Simulation summary

Formula	Symmetry	Functional	Remark	Theoretical band gap [eV]	experimental value
tetragonal BeCu6PdNi	I4mm, No. 107	r²SCAN	-	0.0	-
tetragonal AuZnCuSiTe4	I-4, No. 82	HSE06+D3	-	0.9	-
monoclinic CuCs3SiSe4	Cm, No. 8	DD-r²SCANH with spin-orbit coupling	-	3.6	-
orthorhombic polonium dioxide (PoO2)	Pbca, No. 61	HSE	-	3.5	-
chalcopyrite zinc germanium arsenide	-	DD-RSH-CAM with spin-orbit coupling	-	1.2	band gap 1.15 eV
TlBa6Zr6TaO21	R-3	HSE	-	4.1	-
rhombohedral RhRu3Sb9Te3	R3, No. 146	r²SCAN	-	0.4	-
rhombohedral CdBi2Te4	R-3m, No. 166	HSE	-	0.9	-
monoclinic ReSmCs2N4	Pc, No. 7	r²SCAN	4f levels left out	2.4	-
BS	C2/m	r²SCAN	-	1.9	BS (rhombohedral layered r-BS, R-3m): band gap 3.1 eV (powder, 300 K, UV-visible absorption spectroscopy)
monoclinic B2Te2O9	P2/c, No. 13	HSE	-	4.2	-
tetragonal Mn2BaTe5	P4/nmm, No. 129	r²SCAN+rVV10	-	0.0	-
tetragonal Zn4BaSe5	P-4m2, No. 115	r²SCAN+rVV10	-	1.6	-
orthorhombic Al3Ge	Cmcm, No. 63	r²SCAN	-	0.0	-
Na5Pr4Ge4O16F	I-4	HSE	4f levels left out	5.6	-
monoclinic barium molybdate (BaMoO4)	P2_1/c, No. 14	r²SCAN+U	-	4.8	BaMoO4 (I41/a): optical gap 4.43 eV (at an unstated temperature, by optical absorption, on a single crystal)
NaCu3Hf2O6	C2/m	r²SCAN	-	2.5	-
tetragonal BaSr2O4	I4/mmm, No. 139	HSE	-	3.5	-
orthorhombic FeAcO3	Imma, No. 74	r²SCAN	-	1.7	-
orthorhombic Y3Gd4LaO8Te2F4	Amm2, No. 38	HSE	-	2.1	-
tetragonal W12Si23Bi4As	I4/mmm, No. 139	r²SCAN	-	0.0	-
monoclinic Hf12MgLi3N16	C2/m, No. 12	r²SCAN	-	0.0	-
trigonal Zn4Au3Rb3	P-3m1, No. 164	r²SCAN	-	0.0	-
LiAgIn2S4	I-4	HSE	-	2.4	-
thortveitite-type magnesium pyroarsenate	-	G0W0 with spin-orbit coupling	-	6.9	-
W3IrB3	Cmcm	r²SCAN	-	0.0	-
cubic MgNa2Si	F-43m, No. 216	HSE06+D3	-	0.5	-
orthorhombic BiSbAs2	Pmc2_1, No. 26	r²SCAN+rVV10	without spin-orbit coupling	0.0	-
monoclinic InRbSb4	C2, No. 5	HSE	-	1.6	-
2H-WSe2	P63/mmc	G0W0 with spin-orbit coupling	-	1.4	band gap 1.2 eV (layer-type)
rhombohedral ZnPbF6	R-3, No. 148	DD-r²SCANH with spin-orbit coupling	-	6.5	-
monoclinic Cu4Lu2O5	P2_1/m, No. 11	HSE	-	2.0	-